| Crystal | Symmetry | System | Theory | Remark | Computed VBM–CBM gap [eV] | experiment |
|---|---|---|---|---|---|---|
| trigonal Au6GeBi2 | P-3m1, #164 | - | hybrid DFT (HSE06) | - | 0.00 | - |
| Co2Ni7 | P-31m | - | HSE12 | - | 0.00 | - |
| cubic ZrCd3 | Pm-3m, #221 | (1 1 1) slab, 10.0 Å film | HSE03 | - | 0.00 | - |
| Ga6Te5Se | Cm | - | HSE06+D3 | - | 1.58 | - |
| orthorhombic ordered CsMgZn3As0.5P2.5 | Fmm2, #42 | - | r²SCAN-L | - | 0.76 | - |
| tetragonal RuCo2Al3 | P4/mmm, #123 | (1 1 0) slab, 6.1 Å film | hybrid DFT (HSE06) | - | 0.00 | - |
| cubic Ta3MoC4 | Pm-3m, #221 | - | hybrid DFT (HSE06) | - | 0.00 | - |
| cubic NiBiSe | P2_13, #198 | (0 0 1) slab, 6.1 Å film | hybrid DFT (HSE06) | - | 0.51 | - |
| TlMnAsI6 | P312 | - | hybrid DFT (HSE06) | - | 2.17 | - |
| tetragonal RuPtNi3Al5 | P4mm, #99 | (1 1 0) slab, 6.3 Å film | HSE12 | - | 0.00 | - |
| CaCu2Al | R3m | (11-20) surface, 6.3 Å film | hybrid DFT (HSE06) | - | 0.00 | - |
| Cd3PbTa4O14 | R-3m | - | DFT (r2SCAN) | - | 2.60 | - |
| tetragonal RuNi2Cu | P4/mmm, #123 | (1 1 0) slab, 7.3 Å film | DFT-LDA | - | 0.00 | - |
| MnIr4 | I4/m | - | hybrid DFT (HSE06) | not the ground state | 0.00 | - |
| Co2SiGe | Cm | - | BEEF-vdW | - | 0.00 | - |
| monoclinic YSc2InN4 | P2/m, #10 | - | evGW0@PBEsol | - | 1.79 | - |
| tetragonal AuAsO4 | I-4, #82 | (1 0 0) slab, 15.1 Å film | TASK | - | 2.22 | - |
| GeTe2 | C2/c | (001) surface, 17.2 Å film | AM05 | - | 0.43 | GeTe2 (phase not stated): optical gap 0.7 eV (film, crystallised by annealing at 200 C, 100 nm thick, Tauc plot) |
| rhombohedral CaTlSBr | R3m, #160 | - | rev-vdW-DF2 | - | 2.33 | - |
| YBiO3 | R-3 | (10-11) surface, 9.8 Å film | WC | - | 2.42 | YBiO3 (defective fluorite-type cubic, Fm-3m): smallest direct gap 3.6 eV (film, spectroscopic ellipsometry and optical transmission) |
| IrNiSn4 | P4/mmm | - | vdW-DF-C09 | - | 0.00 | - |
| Ca2AuBi | Fm-3m | (110) surface, 5.3 Å film | DFT (PBEsol) | doubtful: the gap is so narrow that the bands may be crossed or inverted | 0.10 | - |
| tetragonal La2Sb | P4/nmm, #129 | - | HSE03 | - | 0.00 | La2Sb (I4/mmm): band gap 0 eV (a metal, no gap) |
| monoclinic Pb2PdCl6 | P2_1/c, #14 | (0 0 1) slab, 16.1 Å film | hybrid DFT (HSE06) | - | 2.94 | - |